First-principles data

In experiments on CaGeO3 (Pnma), the shear modulus is 109 GPa (perovskite, isotropic aggregate). Within BLYP, CaGeO3 perovskite in Pnma is found to have an isotropic shear modulus of 92.0 GPa, an isotropic modulus of elasticity E of 229 GPa, a polycrystalline Poisson's ratio ν of 0.246, an elastic tensor component C11 of 262 GPa, an elastic tensor component C12 of 95.1 GPa and an elastic tensor component C13 of 83.4 GPa. Experimentally, AgCl (Fm-3m) has a longitudinal speed of sound of 3.114 km/s (rock salt, 295 K, Hill average of single-crystal elastic constants, ultrasonic pulse), a transverse speed of sound of 1.194 km/s (rock salt, 295 K, Hill average of single-crystal elastic constants, ultrasonic pulse) and a Debye temperature of 180 K. Within revPBE, B1 AgCl is found to have a longitudinal elastic wave velocity of 2.78 km s⁻¹, a transverse sound speed c_T of 0.993 km s⁻¹ and a θ_D of 117 K. As measured, HoPO4 (I41/amd) has a volume of 11.86 Å³/atom (diffraction). Within RPBE, xenotime HoPO4 is found to have an average volume per atom of 12.5 Å³ per atom. Within r2SCANh, Ce15B8N25 in R-3c is found to have a computed bandgap of 0.26 eV. α-BaZn2As2 in Pnma was studied in r2SCAN0, where its computed minimum vertical gap between the valence and conduction bands equals 1.60 eV. In the lab, SiI4 (Pa-3) shows a volume of 42.98 Å³/atom (diffraction). SiI4 in Pa-3 was studied in DFT-PBE, where its average volume per atom equals 56.5 Å³ per atom. Measurements on ScTbO3 (Pnma) find a volume of 12.39 Å³/atom (diffraction). Within PBE0, perovskite ScTbO3 is found to have an average volume per atom of 12.3 Å³ per atom. Measurements on RuAl (Pm-3m) find a = 2.992 Å (diffraction). B2 RuAl in Pm-3m was studied in DFT-r2SCAN, where its a equals 2.982 Å. In the lab, TiBi12O20 (I23) shows a volume of 16.09 Å³/atom (293 K, diffraction). Within MS2, sillenite TiBi12O20 is found to have an average volume per atom of 15.9 Å³ per atom. NaAsS2 in P21/c was studied in revPBE (remark: it relaxed far from the starting structure), where its a equals 6.207 Å, its b-axis length equals 12.093 Å, its lattice parameter c equals 5.767 Å and its lattice angle β equals 87.52 degrees. Within BLYP, Cr7C3 in Pnma is found to have a Cr spin moment of 0.00 μB. In the lab, Al2ZnO4 (Fd-3m) shows a bulk modulus of 207 GPa (spinel, 298 K, isothermal, second-order Birch-Murnaghan fit, high-pressure X-ray diffraction). gahnite (Al2ZnO4) was studied in DFT-PBE, where its bulk elastic modulus equals 188 GPa. Within DFT-r2SCAN, defect chalcopyrite Ga2ZnSe4 is found to have an average volume per atom of 24.2 Å³ per atom. Cr3Si-type AlNb3 was studied in DFT (LDA), where its net magnetization equals 0.00 μ_B/atom. As measured, BaGa4Se7 (Pc) has a = 7.625, b = 6.511, c = 14.702 Å (X-ray diffraction, on the paper's own axes). BaGa4Se7 in Pc was studied in BLYP, where its a equals 7.936 Å, its b-axis length equals 6.866 Å, its lattice parameter c equals 15.518 Å and its lattice angle β equals 120.73 degrees. TbVO4 in I41/amd was studied in optB88-vdW, where its formation energy per atom equals -3.30 eV/atom. Within RPBE, matlockite-type BiOI (remark: it relaxed far from the starting structure) is found to have a formation energy per atom of -0.85 eV/atom. CrOCl in Pmmn was studied in rev-vdW-DF2 (remark: in its own antiferromagnetic order), where its net magnetization equals 0.00 μ_B/atom. Within r2SCANh, vacancy-ordered double perovskite Cs2SnBr6 in Fm-3m is found to have a formation energy per atom of -1.47 eV/atom. As measured, CdTm2S4 (Fd-3m) has an optical gap of 2.4 eV (spinel, approximate, optical absorption). spinel CdTm2S4 (on the r2SCAN structure) was studied in B3LYP (remark: 4f levels left out), where its computed minimum vertical gap between the valence and conduction bands equals 2.50 eV. GdFeO3-type TiYO3 was studied in PBE0, where its elastic tensor component C33 equals 296 GPa, its elastic tensor component C44 equals 66.6 GPa and its elastic tensor component C66 equals 93.8 GPa. In experiments on FeCl2 (R-3m), the saturation moment per atom is 1.467 μB (single crystal, in a saturating field, 4.2 K, saturation magnetisation above the metamagnetic transition). Within optB88-vdW, lawrencite (FeCl2) (remark: in its own antiferromagnetic order) is found to have a net magnetization of 0.00 μ_B/atom. Measurements on Fe2O3 (R-3c) find a volume of 10.09 Å³/atom (diffraction). Within optB88-vdW, hematite (Fe2O3) is found to have an average volume per atom of 9.9 Å³ per atom. ZnGdCsTe3 in Cmcm was studied in optB86b-vdW, where its formation energy per atom equals -1.14 eV/atom. Within RPBE, EuBa2SbO6 in Fm-3m is found to have a Eu spin moment of 5.98 μB. hexagonal NiS was studied in HSEsol (remark: in its own antiferromagnetic order), where its net magnetization equals 0.00 μ_B/atom. When AlSb (F-43m) is measured, the zone-centre LO phonon is 42.1 meV, or 340 cm⁻¹ (single crystal, 300 K, p-type, infrared reflectivity). Within revPBE, AlSb is found to have a highest Γ-point phonon frequency including LO-TO splitting of 317 cm⁻¹ and a longitudinal-optical (LO) phonon frequency at the Brillouin zone center of 317 cm⁻¹. diopside (MgCaSi2O6) was studied in DFT-r2SCAN, where its electronic contribution to the dielectric constant equals 2.84. As measured, InAgTe2 (I-42d) has a volume of 33.02 Å³/atom (diffraction). chalcopyrite InAgTe2 was studied in HSE06+D3, where its average volume per atom equals 32.3 Å³ per atom. As measured, Ca2CuO3 (Immm) has a = 3.259, b = 3.779, c = 12.239 Å (diffraction, on the paper's own axes). Within revTPSS, Ca2CuO3 in Immm is found to have an a of 3.246 Å, a b-axis length of 3.797 Å and a lattice parameter c of 12.129 Å. Within r2SCANh, W2YbKO8 in C2/c (remark: in its own antiferromagnetic order) is found to have a net magnetization of 0.00 μ_B/atom. Experiment gives Ce2O3 (P-3m1) a = 3.888, c = 6.069 Å (hexagonal La2O3 type). Within DFT-HSE06, Ce2O3 in P-3m1 is found to have an a of 3.863 Å and a lattice parameter c of 6.099 Å.